First-principles data

MgCdHg₂Te₄ in I-42m, tetragonal, Zn replacing Hg (Zn_Hg), 1 in 8
functional: r2SCAN meta-GGA
substitution energy: -0.7 eV

(11-20) In₂Ga₂PSb₃ surface in P3m1, trigonal, 10.8 Å film
functional: r2SCAN meta-GGA
surface energy: 0.4 J/m2

Zn₆S₅Te in R3, rhombohedral, P replacing S (P_S) (site 3 of 3), 1 in 20
functional: DFT (PBEsol)
remark: doubtful
net spin moment of the cell: 0.231 μB
largest spin moment on one atom: 0.041 μB

Cu7In in Fm-3m, neutral Cu vacancy (next to 12 Cu), 32-atom cell, In-rich
functional: PET-OMat-S (machine-learned potential)
formation energy: 1.2 eV

La₆CN₂ in P-1, triclinic
functional: DFT (PBEsol)
density of states within about 0.2 eV of the Fermi level: 0.854 states/eV per atom

orthorhombic SiP₂ in Pnma, orthorhombic, nanosheet, 3 layers
functional: HSE06+D3(BJ)
calculated smallest direct gap: 2.032 eV
hole mass (harmonic mean over directions): 0.788 m_e
experiment: bulk SiP2 (orthorhombic layered, Pnma): smallest direct gap = 2.26 eV (polarisation-resolved reflectance contrast)

GaAl₂N₃ in C2/m, monoclinic, P replacing N (P_N) (site 1 of 4), 1 in 18
functional: DD-r²SCANH
calculated widest gap near the Fermi level: 3.420 eV
calculated gap between filled and empty levels: 3.420 eV
experiment: GaAl2N3 (alloy, P63mc): band gap = 4.87 eV (film, optical transmittance and reflectance)

(11-20) MgSc₂Pd₄Sn surface in R-3m, rhombohedral, 11.4 Å film
functional: HSE06 hybrid DFT
work function: 3.9 eV

Li₂BaAsP in Fmm2, orthorhombic
functional: DFT (PBEsol)
bulk modulus: 45 GPa

(101) Zr₄VN₄ surface in I4/m, tetragonal, 7.6 Å film
functional: rev-vdW-DF2
density of states within about 0.2 eV of the Fermi level: 0.763 states/eV per atom

(100) Rh₃BSn surface in P4/mbm, tetragonal, 11.4 Å film
functional: r2SCAN meta-GGA
density of states within about 0.2 eV of the Fermi level: 0.408 states/eV per atom

(11-20) CoPtNiAl surface in R3m, rhombohedral, 4.0 Å film
functional: PBEsol+SOC
density of states within about 0.2 eV of the Fermi level: 1.062 states/eV per atom
largest spin moment on one atom: 1.684 μB
largest orbital moment on one atom, in size: 0.095 μB